Computed values

HSE06 predicts that Lu2(BO3)F3 (R32) has a high-frequency dielectric constant ε_∞ of 2.58, a lowest optical phonon frequency at Γ of 101 cm-1 and a maximum zone-center phonon frequency with LO-TO splitting of 1336 cm-1.
r2SCAN predicts that SrCaH2Br2 (P4mm) has a modulus of rigidity of 17.2 GPa and an E-modulus of 42.4 GPa.
r2SCAN predicts that IrZn (P-6m2) has a volume of 13.8 Å^3/atom.
r2SCAN gives Ca2Pt3 (Immm) a ΔE vs. competing phases of -3 meV per atom and a total density of states (TDOS) at E_F of 0.28 per eV per atom.
r2SCAN+D4 gives Zn2NCl (I-42d) a net magnetic moment μ of 0.00 Bohr magnetons per atom.
r2SCAN predicts that ScHfIr2 (Fm-3m) has a heat of formation of -1.04 eV per atom.
r2SCAN with independent particles and HSE06's gap, at 589 nm gives Ba2HfSbO6 (Cmmm) (gap: HSE06, wavelength: 589, thickness: 500) a real part of the refractive index at 589 nm (provided the direct gap exceeds the photon energy) of 2.32 and a refractive-index anisotropy Δn at 589 nm (when below the direct energy gap) of 0.279.
HSE06 gives LuAgS2 (Pnma) a computed minimum direct band gap of 3.06 eV.
r2SCAN gives Ti2O3F2 (Cmmm) (remark: without LO-TO splitting) a highest optical phonon frequency at Γ of 796 cm-1.
When MoO3 (Pnma) is measured, the density is 4.69 g/cm³ (298 K). r2SCAN+D4 predicts that monoclinic beta-MoO3 has a density ρ of 4.53 g/cm3.
r2SCAN predicts that CsTlSe (P63mc) has a high-frequency dielectric constant ε_∞ of 5.44, a lowest optical phonon frequency at Γ of 25 cm-1, a maximum zone-center phonon frequency with LO-TO splitting of 141 cm-1 and an average polar-mode frequency ⟨ω⟩ of 98 cm-1.
r2SCAN gives Ca6La6O3(BO3)8 (P-62m) a heat of formation of -3.25 eV per atom.
r2SCAN predicts that LiSi8 (Cm) has a volume of 18.4 Å^3/atom.
r2SCAN+rVV10 predicts that CaSbS2Br (Pnma) has a pressure dependence of the mean index of refraction d⟨n⟩/dP of 33.98 10⁻³ per GPa, a max. stress optical coefficient (SOC) of 43.9 per TPa, a maximum M_2 (longitudinal acoustic mode) of 75.43 10⁻¹⁵ s³/kg and a largest Brillouin scattering figure of merit n⁷p²/ρv of 3059 10⁻⁹ m² s/kg.
r2SCAN gives ordered Rb0.5Na0.5GaAs (P-6m2) a heat of formation of -0.47 eV per atom.
r2SCAN+rVV10 predicts that Tl2CdSe2 (Pmc21) has a volume of 29.2 Å^3/atom.
r2SCAN predicts that PbSn2GeS4 (Pmc21) has a net magnetic moment μ of 0.00 Bohr magnetons per atom.
anisotropic Eliashberg theory in PBEsol predicts that YScB4 (P6/mmm) has a critical temperature within the anisotropic Migdal–Eliashberg formalism of 0.3 K.
a symmetry test for piezoelectricity predicts that TbScS3 (Pnma) has an absolute c-axis piezoelectric strain coefficient d_33 of 0.0 pC/N, a maximum electromechanical coupling coefficient k_t² of 0.0 %, a maximum longitudinal piezoelectric strain coefficient of 0.0 pC/N, a maximum longitudinal piezoelectric constant e_33 of 0.00 C/m2, a max. clamped-film piezoelectric constant e31,f of 0.00 C/m2 and a largest g_33 over all crystal orientations of 0 mV m/N.
r2SCAN gives La3CuGeS7 (P63) a net magnetic moment μ of 0.00 Bohr magnetons per atom.
G0W0@r2SCAN predicts that Ti2O3S (C2) (start: r²SCAN) has a smallest direct energy gap from single-shot GW with r²SCAN orbitals and eigenvalues of 1.84 eV and an E_g,dir − E_g (G0W0 on r2SCAN) of 0.28 eV.
r2SCAN gives CsCuC4O4 (Cm) a density ρ of 2.93 g/cm3 and an energy of cohesion of 5.40 eV per atom.
As measured, Sc3InN (Pm-3m) has a volume of 17.60 Å³/atom (diffraction). r2SCAN predicts that antiperovskite Sc3InN (Pm-3m) has a volume of 17.7 Å^3/atom.
Experiment gives Hf2Cu (I4/mmm) a volume of 18.64 Å³/atom (diffraction). r2SCAN predicts that MoSi2-type Hf2Cu has a volume of 18.5 Å^3/atom.